According to vdW-DF3-opt2, Ta3NbSe8 (R3m) has a calculated band gap of 0.00 eV.
According to rev-vdW-DF2, HfPt3S8 (P-3m1) has a calculated smallest direct gap of 0.962 eV.
According to DFT-LDA, Ir2Rh2Cu (Cm) has an atomic volume of 13.1 A^3/atom.
According to DFT (PBEsol), YLu3Co4C4 (I-42m) has a formation enthalpy of -0.37 eV/atom.
At the r²SCAN+D4 level, AgInGa4Te3SSe4 (Cm) shows a formation enthalpy of -0.52 eV/atom.
According to GFN1-xTB (tight binding), Bi3AsSe6 (R3m) (remark: without LO-TO splitting) has a highest phonon wavenumber at q = 0 (without LO–TO splitting) of 242 cm⁻¹.
According to MACE-MPA-0 (machine-learned potential), YIrNiP2 (I-4m2) has a bulk modulus B_0 of 137 GPa.
At the HSE06 hybrid DFT level, ZnY2O4 (Cmcm) shows a calculated smallest direct gap of 4.431 eV.
At the DFT-LDA level, BaPb3Te4 (Cmmm) shows a calculated smallest direct gap of 1.033 eV.
At the r2SCAN meta-GGA level, YAl2 (P63/mmc) (remark: doubtful: the average over energy may be far from the value at the Fermi level itself, and can even change the other way) shows a density of electronic states g(E) within roughly 0.4 eV on either side of the Fermi level of 0.528 states/eV per atom.
At the r2SCAN meta-GGA level, MnO (P42/mmc) (remark: not the ground state) shows a magnetic moment per atom of 1.92 μB/atom.
According to sX-LDA, tetradymite-type Sb2SeTe2 (R-3m) (remark: doubtful: the gap is so narrow that the bands may be crossed or inverted) has a calculated smallest direct gap of 0.035 eV. Experimentally, it has a band gap of 0.34 eV (296 K, optical transmission).
According to DFT (PBEsol), Ti2AlN (R3m) has an atomic volume of 12.9 A^3/atom.
According to HSE06 hybrid DFT, KRbIn2As2O (Cm) has a wavenumber of the lowest-lying optical phonon at the Brillouin zone centre (negative if imaginary) of 60.37 cm⁻¹.
At the DFT-LDA level, NiSiP (F-43m) shows a wavenumber of the lowest-lying optical phonon at the Brillouin zone centre (negative if imaginary) of 231.8 cm⁻¹.
At the PBEsol+D3(BJ) level, BaCa3O4 (Cmmm) shows an atomic volume of 15.0 A^3/atom.
According to HSE06 hybrid DFT, Zr2MoRh (Fm-3m) has a formation enthalpy of -0.53 eV/atom.
At the SCAN level, Ba4TeO3 (Pm-3m) (remark: doubtful: it includes the strain energy of another functional's geometry) shows a mixing enthalpy with respect to Fm-3m BaO and Fm-3m BaTe of 560.6 meV per atom.
According to DFT (PBEsol), FeNi2Te4 (C2/m) (remark: without LO-TO splitting) has a highest phonon wavenumber at q = 0 (without LO–TO splitting) of 213 cm⁻¹.
At the DD-RSH-CAM+SOC level, Pb2Zn2SeSTe2 (Pm) (at the lattice parameters of Pb2Sn2SeSTe2) (remark: doubtful: a control may not isolate what it is meant to, or may not be quite as described) shows a calculated smallest direct gap of 1.034 eV.
According to PET-MAD-S 1.6 (machine-learned potential), Mg7Ga (P-6m2) has an atomic volume of 21.6 A^3/atom.
According to DFT (PBEsol), AgCuAl2O4 (P-6m2) has a CBM effective mass of 0.70 m0.
According to MACE-MPA-0 (machine-learned potential), MgAgInSn (Cm) (remark: without LO-TO splitting) has a highest phonon wavenumber at q = 0 (without LO–TO splitting) of 176 cm⁻¹.
At the r2SCAN meta-GGA level, hexagonal LiO (biaxially strained by +2% in the (11-20) plane) shows an a-axis length of 3.153 angstrom, a c-axis lattice parameter of 7.747 angstrom, a volumetric mass density of 2.317 g/cm^3, an average nearest-neighbor distance ⟨d_NN⟩ of 1.789 angstrom, a shortest O nearest-neighbour distance of 1.532 angstrom and a first-shell O bond distance (max.) of 1.532 angstrom. As measured, unstrained LiO (P63/mmc) has a = 3.142, c = 7.65 Å (experimental geometry quoted from Föppl). As measured, unstrained LiO (hexagonal, P63/mmc) has a density of 2.31 g/cm³ (298 K).
According to DFT (PBEsol), PtNi3 (R-3m) (+1.5% shear strain between [1-100] and [0001]) has a density of electronic states g(E) within roughly 0.2 eV on either side of the Fermi level of 1.588 states/eV per atom, a Fermi-surface average of v_F of 2.692 10⁵ m/s, a spin polarization near E_F of -76.69 %, a largest atomic spin magnetic moment of 0.738 μB, a strain-induced change in total energy of 0.821 meV per atom and a shear stress τ of 1.473 GPa.
At the Stillinger-Weber (force field) level, Hg2Zn3S3Se2 (R3m) shows a wavenumber of the lowest-lying optical phonon at the Brillouin zone centre (negative if imaginary) of 32.17 cm⁻¹.
According to r2SCAN meta-GGA, Hf2RhAu3 (P4mm) (uniaxial strain ε = -1% along [110]) has a mean transverse strain ε_trans of 0.249 %.
At the DFT (PBEsol) level, NaH2SI (Pmma) shows a CBM effective mass of 0.33 m0.
According to DFT (PBEsol), Mg2Y2Au2AgZn (P-4m2) (at the lattice parameters of Mg2Sc2Au2AgZn) has a density of electronic states g(E) within roughly 0.2 eV on either side of the Fermi level of 0.529 states/eV per atom.
According to r²SCAN+rVV10, Ta2NbCN2 (Ama2) (at the lattice parameters of Ta2VCN2) has a density of electronic states g(E) within roughly 0.4 eV on either side of the Fermi level of 0.223 states/eV per atom.
At the DFT (PBEsol) level, ZnC4H4S4 (C2) shows a bulk modulus B_0 of 19 GPa.
At the DFT (PBEsol) level, Ga3BP4 (R3m) (-1% uniaxial strain along [0001]) (remark: doubtful) shows an average electronic part of the relative permittivity of 10.70 and a static refractive index n(0) averaged over directions of 3.271.